Simulation summary

La3Ni8Sn [Cm, monoclinic]; r²SCAN; electronic density of states near the Fermi level (within about 0.4 eV): 0.728 states/eV per atom
(100) Ru2Rh3Pt4 surface [C2/m, monoclinic], 16.4 Å thick film; optB88-vdW; electronic density of states near the Fermi level (within about 0.2 eV): 1.446 states/eV per atom
YInAlN3 [P21, monoclinic], neutral Al vacancy, 36-atom simulation cell, with respect to the elemental phases; r²SCAN; ΔEf: 9.57 eV
La3CoAl3Si2 [P-62m, hexagonal]; PET-OMat-S (machine-learned potential); isotropic shear modulus μ (Hill approximation): 46.68 GPa; VRH Young's modulus: 116.1 GPa; second-order elastic constant C11: 110.3 GPa; second-order elastic constant C12: 39.03 GPa; second-order elastic constant C13: 62.28 GPa; second-order elastic constant C33: 150.3 GPa
Na2CN2 [C2/m], (010) surface, 9.9 Å film; N12; E_vac − E_CBM: 1.46 eV
α-PbO2-type stannic oxide [Pbcn, orthorhombic], Pd dopant on a Sn site, 1 out of 8; GGA-PBEsol; ΔE_sub: 4.30 eV
(110) BSi2As surface [I-42d, tetragonal], 5.4 Å thick film; r²SCAN; work function Φ: 4.64 eV
TaVRuAl [F-43m]; r²SCAN; V/N: 15.0 Å³ per atom
epsilon-FeSi-type nickel monosilicide, Ag dopant on a Si site, 1 out of 16; HSE; electronic density of states near the Fermi level (within about 0.4 eV): 0.214 states/eV per atom
GaAl2Se3 [C2/m]; HSE06+D3 (remark: doubtful: the cell may not be fully relaxed); calculated E_gap: 2.51 eV
A15 Nb3Te, As dopant on a Nb site, 8.33% As substitution; r2SCAN+SOC; electronic density of states near the Fermi level (within about 0.4 eV): 0.555 states/eV per atom
ScHf2Pt9 [P4/mmm], W substituting for Hf, 1 in 8; r²SCAN; a-axis length: 3.996 Å; lattice parameter c: 11.96 Å; average distance from the impurity site to the 12 nearest atoms: 2.773 Å; ΔV_atom/V_atom: -0.321 %
V2CdBr6, neutral V-on-Br antisite (next to 3 V) in a sheet, 27-atom cell; LDA (remark: not the ground state; doubtful); valence band maximum below the vacuum level: 4.82 eV
(110) CoNi2Cu surface [P4/mmm, tetragonal], 7.0 Å thick film; r²SCAN; calculated E_gap: 0.00 eV
TiCoGeSi [Pmn21], (100) surface, 3.8 Å film; SevenNet-0 (machine-learned potential); surface energy γ: 1.02 J m-2
Hf3ZrBi2As2 [P3m1], (11-20) surface, 3.9 Å film; r²SCAN; work function Φ: 4.45 eV
YTi2Rh2 [I4/mmm, tetragonal]; r²SCAN; a-axis length: 4.230 Å; lattice parameter c: 10.61 Å
CoNiGe4 [Fmmm, orthorhombic], neutral Ge interstitial, 24-atom supercell; HSE; electronic density of states near the Fermi level (within about 0.4 eV): 0.293 states/eV per atom
Ag5SbS4 [Cmc21, orthorhombic]; HSE; a-axis length: 7.777 Å; b lattice parameter: 12.53 Å; lattice parameter c: 8.998 Å [experimental value: a = 7.873, b = 12.467, c = 8.583 Å (diffraction, on the paper's own axes)]
BaNiSi, (001) film, about 8 Å thick (on the ordered crystal's own axes), with Ge for the outermost Si; GGA-PBEsol; electronic density of states near the Fermi level (within about 0.2 eV): 0.870 states/eV per atom
TiMo2S3Se3 [Cm, monoclinic]; HSE06+D3; calculated E_gap: 0.70 eV
(11-20) IrCo3Ni2 surface [P3m1, trigonal], 3.8 Å thick film; GGA-PBEsol; electronic density of states near the Fermi level (within about 0.2 eV): 1.503 states/eV per atom; DOS spin polarization near EF: -51.99 %; maximum atom-resolved spin moment: 1.973 μB
ZnSnAsSb [Cc, monoclinic]; HSE (remark: doubtful: it includes the strain energy of another functional's geometry); heat of formation: -0.18 eV per atom
(100) Ag2InBS4 surface [I-4, tetragonal], 13.9 Å thick film; r2SCAN+D4; valence band maximum below the vacuum level: 5.20 eV